DFT results

TaV2 Laves phase (space group #227), silver substitutional on vanadium (Ag_V), 1/16 substitution by DFT-PBEsol → density of states within about 0.4 eV of the Fermi energy 0.861 states/eV per atom
intermetallic RuPt2 (space group #139), (001) surface, slab thickness = 11.7 Å by DFT-r2SCAN → E_vac − EF 5.50 eV
intermetallic FeRhNi2 (space group #139), (100) surface, slab thickness = 7.1 Å by DFT-PBEsol → net spin moment 1.28 Bohr magnetons per atom
Sc3NiGa2Al3 (space group P31m), Hg substituting for Ga, 1 in 6 by DFT-PBEsol → density of states within about 0.4 eV of the Fermi energy 0.368 states/eV per atom
BaTa4O6 (barium tantalum oxide) (space group #123), strontium substitutional on barium (Sr_Ba), 1/4 substitution by DFT-HSE06 → density of states within about 0.4 eV of the Fermi energy 0.141 states/eV per atom
K3Na3Cd3Sn2PbS12 (space group #5) by DFT-r2SCAN → formation energy from the elements -0.95 eV per atom
intermetallic Sc2AuAg3 (space group #99), gallium substitutional on gold (Ga_Au), 1/4 substitution by DFT (LDA) → density of states within about 0.4 eV of the Fermi energy 0.364 states/eV per atom
CoOsF6 (cobalt osmium fluoride) (space group #148), (11-20) surface, slab thickness = 7.8 Å by DFT-HSE06 → net spin moment 0.79 Bohr magnetons per atom
9R copper by EAM (force field) → mean atomic volume 11.8 Å^3/atom [observed: Cu (Fm-3m): volume = 11.81 Å³/atom (diffraction)]
CaRu2CP (space group Cmcm) by PET-OMat-S (machine-learned potential) → softest optical mode frequency at q = 0 (negative if unstable) 96.52 1/cm
Ge5Si4C (space group #8) by HISS → density of states within about 0.4 eV of the Fermi energy 0.028 states/eV per atom
intermetallic Li6La2Ag7Au (space group #6) by DFT-r2SCAN (remark: doubtful: it includes the strain energy of another functional's geometry) → formation energy from the elements -0.26 eV per atom